DFT results

At the DFT-PBE level, caesium lead fluoride in Pm-3m, cubic (on the lattice of CsCaF3) (remark: without LO-TO splitting) shows a highest-frequency Γ mode without LO–TO splitting of 350 cm-1.

According to r2SCAN+D3(BJ), I-aurous bromide in I4_1/amd, tetragonal (+2% biaxial strain in the (110) plane) (remark: without LO-TO splitting) has a highest-frequency Γ mode without LO–TO splitting of 238 cm-1.

When unstrained ZnS (F-43m) is measured, the highest zone-centre phonon is 278 cm⁻¹ (at 16 K, by Raman scattering). According to DFT-PBEsol, wurtzite ZnS in P63mc (+2.4% uniaxial strain along [11-20]) (remark: without LO-TO splitting) has a highest-frequency Γ mode without LO–TO splitting of 334 cm-1.

According to DFT-PBE, PbCdSeTe in R3m (at 4 GPa) (remark: without LO-TO splitting) has a highest-frequency Γ mode without LO–TO splitting of 138 cm-1.

At the DFT-PBEsol level, HgZnSSe in R3m (remark: without LO-TO splitting) shows a highest-frequency Γ mode without LO–TO splitting of 270 cm-1.

At the MACE-MPA-0 (machine-learned potential) level, tungsten mononitride in P6_3mc, hexagonal (remark: without LO-TO splitting) shows a highest-frequency Γ mode without LO–TO splitting of 472 cm-1.

According to SevenNet-l3i5 (machine-learned potential), Hg5S2Se2Te in Imm2, orthorhombic (remark: without LO-TO splitting) has a highest-frequency Γ mode without LO–TO splitting of 232 cm-1.

At the PET-OMat-S (machine-learned potential) level, Zr5TiN6 in C2/m, monoclinic (remark: without LO-TO splitting) shows a highest-frequency Γ mode without LO–TO splitting of 515 cm-1.

As measured, unstrained InSb (zincblende, F-43m) has a highest zone-centre phonon of 179.6 cm⁻¹ (300 K, polarized micro-Raman). According to DFT-PBE, wurtzite indium monoantimonide in P6_3mc, hexagonal (+0.8% uniaxial strain along [1-100]) (remark: without LO-TO splitting) has a highest-frequency Γ mode without LO–TO splitting of 166 cm-1.

According to PET-OMat-S (machine-learned potential), θ-CuGa2 in P4/mmm, tetragonal (+3% biaxial strain in the (001) plane) (remark: without LO-TO splitting) has a highest-frequency Γ mode without LO–TO splitting of 222 cm-1.

According to DFT-PBE, Ga3PAs2 in Cm (+2% uniaxial strain along [010], other dimensions held) (remark: without LO-TO splitting) has a highest-frequency Γ mode without LO–TO splitting of 329 cm-1.

At the DFT-PBEsol level, LiCaPb2 in F-43m, cubic (remark: without LO-TO splitting) shows a highest-frequency Γ mode without LO–TO splitting of 217 cm-1.

According to PET-OMat-S (machine-learned potential), In4ScYAs5N in P3m1, trigonal (remark: without LO-TO splitting) has a highest-frequency Γ mode without LO–TO splitting of 515 cm-1.

According to DFT-PBE, CdSnSeTe in P3m1 (on the lattice of CdZnSeTe) (remark: without LO-TO splitting) has a highest-frequency Γ mode without LO–TO splitting of 211 cm-1.

At the DFT-PBEsol level, CdHgTe2 in P-4m2, tetragonal (+2% uniaxial strain along [100], other dimensions held) (remark: without LO-TO splitting) shows a highest-frequency Γ mode without LO–TO splitting of 142 cm-1.

According to PET-OMat-S (machine-learned potential), K2SeBr3I3 in R3m, rhombohedral (remark: without LO-TO splitting) has a highest-frequency Γ mode without LO–TO splitting of 194 cm-1.

According to SevenNet-0 (machine-learned potential), Al6P5As in P-4m2, tetragonal (remark: without LO-TO splitting) has a highest-frequency Γ mode without LO–TO splitting of 418 cm-1.

According to DFT-PBEsol, Cs4TiGeCl12 in R-3m (remark: without LO-TO splitting) has a highest-frequency Γ mode without LO–TO splitting of 356 cm-1.

According to revTPSS, B2 RuAl in Pm-3m (remark: without LO-TO splitting) has a highest-frequency Γ mode without LO–TO splitting of 327 cm-1.

At the DFT-PBEsol level, CsRbClI in P4mm, tetragonal (-2.4% biaxial strain in the (001) plane) (remark: without LO-TO splitting) shows a highest-frequency Γ mode without LO–TO splitting of 105 cm-1.

At the SevenNet-l3i5+D3(BJ) (machine-learned potential) level, SnZnO2 in P21/m (remark: without LO-TO splitting) shows a highest-frequency Γ mode without LO–TO splitting of 515 cm-1.

According to DFT-PBEsol, In2PAs in P-4m2 (+1.6% biaxial strain in the (110) plane, other dimensions held) (remark: without LO-TO splitting) has a highest-frequency Γ mode without LO–TO splitting of 284 cm-1.

According to DFT-PBEsol, barium monosilicide in Cmcm, orthorhombic (at 1.5 GPa) (remark: without LO-TO splitting) has a highest-frequency Γ mode without LO–TO splitting of 365 cm-1.

At the PET-OMat-S (machine-learned potential) level, CoPtPdNi in Cmmm (remark: without LO-TO splitting) shows a highest-frequency Γ mode without LO–TO splitting of 233 cm-1.